Calculated properties

DFT-LDA run on HfWO4 in Cmmm, (010) surface, 3.5 Å film finished: density of electronic states g(E) within roughly 0.2 eV on either side of the Fermi level = 0.521 states/eV per atom
PBE+D3(BJ) run on 3R-TaS2, nanosheet, 3-layer finished: WF = 5.95 eV; vs measured: TaS2 (P63/mmc): work function 5.6 eV